First-principles data

cubic HfO₂ by DFT-PBEsol → mean electron effective mass 0.78 m_e
Al₅PAs₃Sb [R3m, No. 160] by DFT-r2SCAN (remark: without LO-TO splitting) → highest zone-center phonon frequency 436 cm-1
Ti₂ZrHfO₈ [Cmm2, No. 35], +1% [100] uniaxial strain by DFT-r2SCAN (remark: doubtful) → mean electron effective mass 3.27 m_e
TiHfBa₂O₆ [Fm-3m, No. 225] by DFT-r2SCAN (remark: doubtful: the cells may differ in a second way, such as a distortion that only some of them made, so their differences needn't come from the stated change) → energy relative to the Pmm2 order -3.508 meV/atom
Ge₂SbInTe₅ [P3m1, No. 156] by r2SCAN+rVV10+SOC (remark: doubtful: it includes the strain energy of another functional's geometry) → formation energy -0.1 eV/atom
VNbC [P3m1, No. 156], (11-20) in-plane biaxial strain of +3% by vdW-DF-cx → volume 13 Å³/atom
HfS2 [P63mc] by PBE+D3(BJ) → bulk modulus 40 GPa; vs expt.: HfS2 (P-3m1): bulk modulus 31.9 GPa
cristobalite-like BPO₄ by r2SCAN+D3(BJ) → volume 10 Å³/atom; vs expt.: volume 10.38 Å³/atom (diffraction)
Ru₂MoTi [P4/mmm, No. 123], same cell size and shape as TiNbRu₂ by PBE+SOC → density of states within about 0.2 eV of the Fermi level 0.882 states/eV per atom, mean Fermi velocity 3.350 10⁵ m/s
NbTa₂N₃ [P-62m, No. 189], +3% [0001] uniaxial strain, lateral dimensions fixed by DFT-PBEsol → density of states within about 0.4 eV of the Fermi level 0.121 states/eV per atom, energy relative to the unstrained cell 19.87 meV/atom, uniaxial stress, positive in tension 18.38 GPa
hcp Hf [P63/mmc] by DFT-PBE → density of states within about 0.2 eV of the Fermi level 0.802 states/eV per atom, mean Fermi velocity 3.898 10⁵ m/s
AuInNI [R3m] by PET-OMat-S (machine-learned potential) (remark: doubtful: it includes the strain energy of another functional's geometry) → formation energy 0.4 eV/atom
GeZnSSe [P-6m2, No. 187], 1.5 GPa by DFT (LDA) → volume 23 Å³/atom
SnZn₂GeO₆ [R3, No. 146] by GW (G0W0 from PBE) → theoretical band gap 2.6 eV
PbSe, atomically thin sheet by DFT-PBEsol → mean in-plane Young's modulus of the sheet 53.02 N/m
In₂GaSb₂Bi [Imm2, No. 44] by DFT-PBEsol → lowest optical phonon at the zone centre (negative if imaginary) 26.68 cm⁻¹
AlTa₃C₂ MAX phase, (0001) in-plane biaxial strain of +1% by DFT-PBEsol → lattice constant a 3.108 Å, lattice constant c 18.99 Å, density 12.41 g/cm³, mean distance to the nearest neighbour 2.298 Å, shortest distance from Al to its first shell of neighbours 2.844 Å, longest distance from Al to its first shell of neighbours 3.108 Å; vs expt.: unstrained AlTa3C2 (P63/mmc): a = 3.1, c = 19.2 Å (293 K, diffraction), density 12.2 g/cm³ (theoretical density from lattice parameters)
BiNaO₂ [C2/c, No. 15], -0.75% [001] uniaxial strain by DFT-PBE → lattice constant a 7.347 Å, lattice constant b 7.330 Å, lattice constant c 5.937 Å, density 6.836 g/cm³, mean distance to the nearest neighbour 2.215 Å, shortest distance from Bi to its first shell of neighbours 2.138 Å; vs expt.: BiNaO2 (C2/c): a = 7.392, b = 7.255, c = 5.882 Å (diffraction, on the paper's own axes)
MnAl2O4 spinel [Fd-3m] by LDA+U → mean electron effective mass 0.37 m_e
2H-SiGe, biaxially strained by +2.4% in the (11-20) plane, cell otherwise fixed by DFT-PBEsol (remark: without LO-TO splitting) → highest zone-center phonon frequency 392 cm-1; vs expt.: Si0.5Ge0.5 (diamond-type random alloy, Fd-3m): highest zone-centre phonon 490 cm⁻¹ (film, 300 K, Raman scattering)
PdTe₂ [P-3m1, No. 164] by DFT-r2SCAN (remark: without LO-TO splitting) → highest zone-center phonon frequency 179 cm-1
Zr₃Hf₂O₁₀ [R-3m, No. 166], 2 GPa by DFT-PBEsol → theoretical band gap 3.4 eV
SnZrSe₄, atomically thin sheet by PW91 → theoretical band gap 0.0 eV
GaYN₂ [P3m1, No. 156], same cell size and shape as InGaN₂ by HSEsol → theoretical smallest direct gap 2.951 eV